First-principles data

When Li4Cs4Te3S (I4mm, #107) is calculated with DD-r2SCANH, the calculated band gap is 3.92 eV.
We ran r2SCAN on Fe2Pb2OS2F2 (I4/mmm, #139) (pressurized to 4 GPa) and found that its calculated band gap is 0.00 eV.
We ran HSE06 on chalcopyrite CuAlSe2 (I-42d) (+1% biaxial strain in the (100) plane) and found that its calculated band gap is 2.25 eV. As measured, unstrained CuAlSe2 (I-42d) has a band gap of 2.67 eV (295 K).
We ran GW (G0W0@r2SCAN) on TiAg2MgSe4 (I-4, #82) and found that its calculated band gap is 2.29 eV.
When InPdIrSc (I-4m2, #119) is calculated with r2SCAN+SOC, the calculated band gap is 0.00 eV.
When Zn5MgTe6 (P3m1, #156) (under biaxial strain of +1.6% in the (10-10) plane) is calculated with GW (G0W0@PBEsol), the calculated band gap is 2.01 eV.
We ran r2SCAN+D3(BJ)-ATM on InNa3Cl6 (R-3, #148) and found that its calculated band gap is 4.37 eV.
When InGaAlAs3 (Pmm2) is calculated with HISS, the calculated band gap is 1.68 eV.
We ran PBEsol+D3 on cadmium(II) telluride (CdTe) (ε_[110] = -0.8%, uniaxial) and found that its calculated band gap is 0.79 eV. In the lab, unstrained CdTe (cubic, F-43m) shows a band gap of 1.45 eV.
We ran HSE06 on Zn3Cd3MgS7 (R3m, #160) and found that its calculated band gap is 2.59 eV.
When RuB (P-6m2) is calculated with SOGGA, the calculated band gap is 0.00 eV.
We ran HSE06 on HfCdCu2S2Se2 (Fmm2, #42) and found that its calculated band gap is 2.16 eV.
We ran HISS on AuV2C (R3m, #160) and found that its calculated band gap is 0.00 eV.
We ran HSE12 on CsMgRbF4 (I4mm, #107) (with the lattice vectors of RbMgTlF4) and found that its calculated band gap is 9.16 eV.
We ran PBEsol+DMFT on Ni4PtZr (F-43m, #216) (pressurized to 5 GPa) and found that its calculated band gap is 0.00 eV.
We ran GW (G0W0@r2SCAN) on Cd5SSe3Te (R3m, #160) (pressurized to 4 GPa) and found that its calculated band gap is 1.04 eV.